Computed values

compound, space group, case, theory, remark, result, expt.
cerium hexaboride, "Pm-3m, no. 221", "+1% uniaxial strain along [111], other dimensions held", PBE, without LO-TO splitting, highest optical phonon frequency at Γ 1283 cm^-1, "unstrained CeB6 (Pm-3m): highest zone-centre phonon = 1271 cm⁻¹ (single crystal, 300 K, Raman scattering)"
Nb₂CN, "C2/m, no. 12", -, PET-MAD-S 1.6 (machine-learned potential), -, volume per atom 11.2 Å^3/atom, -
BaRu₂P₂, "I4/mmm, no. 139", -, PBE, -, "DOS near EF (about ±0.2 eV) 0.340 states/eV per atom; unscreened plasma energy averaged over polarisation directions 3.203 eV; Drude plasma frequency for light polarized in the basal plane 3.477 eV; Drude plasma energy ħω_p along the c axis 2.568 eV; bulk resistivity × MFP, directional mean 24.15 10⁻¹⁶ Ω m²; (ρλ)_ab 21.38 10⁻¹⁶ Ω m²", -
ordered InP₀.₅As₀.₅, "P-4m2, no. 115", -2% uniaxial strain along [001], SevenNet-l3i5+D3(BJ) (machine-learned potential), without LO-TO splitting, highest optical phonon frequency at Γ 323 cm^-1, -
CdZnSn₂O₆, "R3, no. 146", -0.5% biaxial strain in the (0001) plane, PBE, -, volume per atom 12.7 Å^3/atom, -
NaVS₂, "C2/m, no. 12", +4.5% biaxial strain in the (001) plane, PBEsol, -, maximum site-projected spin moment 1.669 μ_B; strain energy per atom 22.57 meV atom⁻¹; average in-plane stress (tensile positive) 4.328 GPa, -
CrTaN₂, "Cm, no. 8", -, PBEsol, not the ground state; doubtful, maximum site-projected spin moment 1.578 μ_B, -
2H-silicon carbide, "P6₃mc, no. 186", "+1.5% biaxial strain in the (0001) plane, other dimensions held", PBE, without LO-TO splitting, highest optical phonon frequency at Γ 796 cm^-1, "unstrained SiC (3C (zinc blende), F-43m): highest zone-centre phonon = 797.5 cm⁻¹ (292 K, FTIR reflectance)"
ZnTe, F-43m, -1% biaxial strain in the (001) plane, HSE06@PBE, -, calculated smallest valence-to-conduction band gap at the same k-point 1.941 eV, unstrained ZnTe (F-43m): band gap = 2.26 eV (bulk)
ordered In₀.₅Ga₀.₅Sb, "P3m1, no. 156", -3% uniaxial strain along [1-100], PBE, -, mean ε_trans 0.766 %, -
Al₄P₂BiSb, "Pmm2, no. 25", -1.2% uniaxial strain along [010], MACE-MPA-0 (machine-learned potential), -, minimum optical phonon frequency ω_min at the Γ point (imaginary modes negative) 54.40 cm^-1, -
ordered Zr₀.₅Ti₀.₅Si₂, "Amm2, no. 38", -, PBEsol, -, volume per atom 15.2 Å^3/atom, -